DFT results

| Compound | Space group | Case | experiment | Method | Remark | Result |
|---|---|---|---|---|---|---|
| WP | P-6m2 | - | - | r²SCAN | - | density of states within about 0.2 eV of the Fermi energy 0.351 states/eV per atom; mean carrier speed at the Fermi energy 7.222 10⁵ m/s |
| SrCaTiZrO6 | F-43m | - | - | PBE | - | V/N 13.1 A^3/atom |
| V2Se5 | I4/mmm | at 1.5 GPa | - | LAK | - | density of states within about 0.2 eV of the Fermi energy 0.654 states/eV per atom |
| La2CdPb | Amm2 | - | - | PBEsol | - | calculated electronic band gap 0.00 eV |
| Li2Sn | Fm-3m | - | - | PBEsol | - | ρ_calc 3.216 g/cm3; mean distance to the closest neighbouring atom 2.812 Å; cell parameter a 6.494 Å; mean Li-site bond distance (CN = 4) 2.812 Å |
| beta-K2CO3 | - | - | K2CO3 (P21/c): volume 15.71 Å³/atom (diffraction) | PBE | - | V/N 16.4 A^3/atom |
| Mg3Cd4SeTe6 | Cm | - | - | PBEsol | - | calculated E_g^dir 1.180 eV |
| GaAsP2Se6 | P2_1 | +2% biaxial strain in the (100) plane | - | PBE0@PBE | - | calculated E_g^dir 1.759 eV |
| WTe3O12 | Pm | on the lattice of WMo3O12 | - | r²SCAN+rVV10 | doubtful | density of states within about 0.4 eV of the Fermi energy 0.217 states/eV per atom |
| Mg3ZnO4 | Pm-3m | - | - | r²SCAN | - | static k value 12.3 |
| CuAu-ordered GaAlN2 | P-4m2 | - | - | r²SCAN+rVV10 | - | single-crystal elastic constant C33 293.7 GPa; single-crystal elastic constant C44 175.3 GPa; ν_H 0.255; Vickers hardness (empirical model) 18.24 GPa; aggregate compressional wave velocity V_P 8.771 km/s; polycrystalline transverse sound velocity 5.029 km/s |
| fcc Ir | - | - | - | PBE | - | total density of states (TDOS) at E_F 0.973 states/eV per atom; mean carrier speed at the Fermi energy 7.683 10⁵ m/s |